{"formula": "Mg2Sb2O7", "sg": "C2/m, monoclinic", "xc": "HSEsol", "calculated Eg^dir [eV]": 4.466, "hole conductivity effective mass (directional harmonic mean) [m₀]": 4.313, "Hill shear modulus [GPa]": 40.23, "VRH Young's modulus [GPa]": 106.1, "VRH Poisson's ratio": 0.318, "longitudinal wave velocity of the polycrystalline aggregate [km/s]": 5.753}
{"formula": "ordered Cd0.25Zn0.75S", "sg": "P-4m2, tetragonal", "xc": "evGW0@r2SCAN", "calculated Eg^dir [eV]": 3.156, "experiment": "Cd0.25Zn0.75S (alloy, P63mc): band gap 3.2 eV (film, optical absorption)"}